Simulation summary

Within MACE-MPA-0 (machine-learned potential), Ga4Al2NAs5 in P3m1, No. 156 is found to have a volume of 21.6 Å³/atom.
STO in R3m, No. 160 (+2.25% biaxial strain in the (11-20) plane) was studied in DFT (LDA), where its mean in-plane stress, positive in tension equals 6.993 GPa.
Within DFT-r2SCAN, cobalt in Fm-3m, No. 225 (+1% uniaxial strain along [111]) is found to have a density of states within about 0.2 eV of the Fermi level of 0.651 states/eV per atom, a mean Fermi velocity of 5.518 10⁵ m/s, a spin polarisation near the Fermi level of -61.69 % and a largest spin moment on one atom of 2.019 μB. Experimentally, Co (cubic close-packed (fcc), nanocrystalline, Fm-3m) has an ordered moment of 1.8 μB (film, 21.6 nm, for Co, 300 K, SQUID magnetometry).
A two-dimensional crystal of HfSeTe was studied in DFT-r2SCAN, where its ionization energy equals 4.99 eV.